{"formula": "ilmenite NaSbO₃", "sg": "R-3, #148", "case": "(11-20) surface, 10.7 Å film", "xc": "DFT-HSE06", "calculated min. direct gap [eV]": 3.817, "observed": "bulk NaSbO3 (ilmenite, R-3): band gap = 3.6 eV"}
{"formula": "Ge₂Bi₂Te₅", "sg": "Cm, #8", "xc": "PBE0", "remark": "doubtful", "calculated band gap [eV]": 1.54}
{"formula": "IrCuAl4", "sg": "I422", "case": "neutral Ir vacancy, 24-atom cell, from the pure elements", "xc": "PET-OMat-S (machine-learned potential)", "formation energy [eV]": 2.63}
{"formula": "AlSb", "case": "slab model of the (100) surface, about 14 Å thick, with Bi for the outermost Sb", "xc": "r2SCAN+rVV10", "D(E) averaged from about 0.2 eV below to about 0.2 eV above EF [states/eV per atom]": 0.404}
{"formula": "SiGe₃", "sg": "R3m, #160", "case": "(11-20) surface, 6.0 Å film, hydrogen-capped", "xc": "HSE06@PBE", "ionization energy [eV]": 5.05}
{"formula": "HgZnSeTe", "sg": "P3m1", "case": "(11-20) surface, 6.5 Å film", "xc": "HSE03", "ionization energy [eV]": 5.93}
{"formula": "Zn₂SiO₄-II", "case": "Va_Si× center, 28-atom cell", "xc": "HSE06@PBE", "remark": "doubtful", "calculated largest energy gap near the Fermi level [eV]": 1.738, "observed": "undoped Zn2SiO4 (willemite, R-3): band gap = 5.4 eV"}
{"formula": "NbP", "sg": "I4₁md, #109", "case": "(110) surface, 7.0 Å film", "xc": "DFT-PBEsol", "mean nearest-neighbour (NN) spacing [Å]": 2.448, "film thickness t from the outermost nuclear positions [Å]": 5.968, "shortest interatomic distance [Å]": 2.376}
{"formula": "MgHf2N3I", "sg": "P4/mmm", "case": "neutral N interstitial, 28-atom cell", "xc": "DFT-r2SCAN", "D(E) averaged from about 0.4 eV below to about 0.4 eV above EF [states/eV per atom]": 0.122}
{"formula": "Pt₂Si", "sg": "I4/mmm, #139", "case": "(100) surface, 4.0 Å film", "xc": "DFT-PBE", "mean nearest-neighbour (NN) spacing [Å]": 2.432, "film thickness t from the outermost nuclear positions [Å]": 1.985, "shortest interatomic distance [Å]": 2.432}
{"formula": "GaIn₆As₇", "sg": "P1, #1", "case": "Va_In× center (site 1 of 6), 28-atom cell", "xc": "DFT-PBEsol", "average outward relaxation of the first-neighbor shell around the defect [Å]": -0.427, "largest atomic shift in the host crystal [Å]": 0.497}
{"formula": "BN", "case": "O_N center in a sheet, 1 in 16", "xc": "DFT-PBEsol", "vacuum work function [eV]": 1.44}
{"formula": "NiSb2", "sg": "Pnnm", "case": "(010) surface, 6.4 Å film", "xc": "DFT (LDA)", "vacuum work function [eV]": 4.57}
{"formula": "In₈SbP₃As₄", "sg": "R3m, #160", "xc": "RPBE", "remark": "doubtful: it includes the strain energy of another functional's geometry", "mixing energy relative to In₂PAs and In₂SbAs in the R3m structure [meV atom⁻¹]": 10.87}
{"formula": "SnSiO₄", "sg": "I-4, #82", "case": "(100) surface, 5.3 Å film", "xc": "DFT-PBEsol", "ionization energy [eV]": 7.74}
{"formula": "Cr₂WSi₆", "sg": "C222, #21", "case": "(001) surface, 19.2 Å film", "xc": "DFT-PBEsol", "remark": "doubtful", "mean nearest-neighbour (NN) spacing [Å]": 2.444, "film thickness t from the outermost nuclear positions [Å]": 17.29, "shortest interatomic distance [Å]": 2.342}
{"formula": "MoTiN₂O₂", "sg": "C2/m, #12", "xc": "DFT-PBEsol", "remark": "doubtful", "harmonic mean of the directional hole effective masses [m₀]": 1.760}
{"formula": "Pt", "sg": "Fm-3m", "case": "(111) surface, 6.9 Å film", "xc": "DFT-PBE", "vacuum work function [eV]": 5.81, "observed": "work function = 5.7 eV ((111) face, experimental)"}
{"formula": "In3GaSe2S2", "sg": "P3m1", "case": "Br substituting for S (site 2 of 2), 1 in 8", "xc": "revPBE+D3", "remark": "doubtful: the moment doesn't fit the electron count, so bands are partly filled on this k-mesh", "net spin magnetization integrated over the cell [μB]": 0.556, "largest local spin magnetic moment μ_spin [μB]": 0.024}
{"formula": "GaTe", "sg": "I4/mcm, #140", "xc": "DFT-PBEsol", "bulk modulus [GPa]": 32, "observed": "GaTe (C2/m): bulk modulus = 30 GPa (lattice constants under pressure)"}
{"formula": "Ga₃Fe", "sg": "P4₂/mnm, #136", "case": "(001) surface, 16.2 Å film", "xc": "DFT-PBEsol", "surface energy γ [J m-2]": 1.94}
{"formula": "Al₂GaAsSb₂", "sg": "P1, #1", "case": "Va_Al× center (site 1 of 4), 24-atom cell, from the pure elements", "xc": "PBE+D4", "remark": "doubtful: it includes the strain energy of another functional's geometry", "formation energy [eV]": 2.22}
{"formula": "W2MoSi6", "sg": "C2/m", "case": "Bi substituting for Si (next to 2 Mo, 5 Si and 3 W), 1 in 30", "xc": "DFT-r2SCAN", "energy of substitution [eV]": 4.38}
{"formula": "GeSb₂S₄", "sg": "R3m, #160", "case": "I_S center (site 2 of 4), 1 in 16", "xc": "DFT (LDA)", "energy of substitution [eV]": 0.44}
{"formula": "TaNaO₃", "sg": "R3c, #161", "case": "(11-20) surface, 8.2 Å film", "xc": "PBE0@PBE", "calculated min. direct gap [eV]": 5.405, "observed": "bulk TaNaO3 (perovskite, Pnma): band gap = 4.0 eV (approximate)"}
{"formula": "VS₂", "case": "Va_S× center in a sheet, 36-atom cell", "xc": "DFT-PBE", "remark": "doubtful", "vacuum work function [eV]": 5.14}
{"formula": "vacancy-ordered double perovskite Rb2SnBr6", "case": "potassium-on-rubidium substitution, substitution level 1/8", "xc": "PET-MAD-S 1.6 (machine-learned potential)", "energy of substitution [eV]": 0.20}
{"formula": "WMoTe4", "sg": "P-3m1", "case": "Bi substituting for Te (site 4 of 4), 4.17% Bi", "xc": "rev-vdW-DF2", "a [Å]": 3.534, "lattice parameter c [Å]": 28.18, "average distance from the impurity site to the 3 nearest atoms [Å]": 2.879, "change in cell volume per atom [%]": -0.037}
{"formula": "PtSnS₂Se₂", "sg": "Pm, #6", "case": "two-dimensional (2D) nanosheet, 1 layer", "xc": "rev-vdW-DF2", "formation energy from the elements [eV per atom]": -0.35}
{"formula": "white tin (Sn)", "case": "(110) surface, 4.1 Å film", "xc": "DFT (LDA)", "remark": "doubtful: it includes the strain energy of another functional's geometry", "surface energy γ [J m-2]": 0.63, "observed": "Sn (I41/amd): mean surface energy = 0.68 J/m² (polycrystal)"}
{"formula": "Mg2PtSi", "case": "(10-10) film, about 7 Å thick (on the ordered crystal's own axes), with In for the outermost Mg", "xc": "DFT (LDA)", "vacuum work function [eV]": 4.54}
{"formula": "Sn₂W", "sg": "P6₂22, #180", "xc": "DFT-PBE", "volume per atom [Å³ per atom]": 19.9}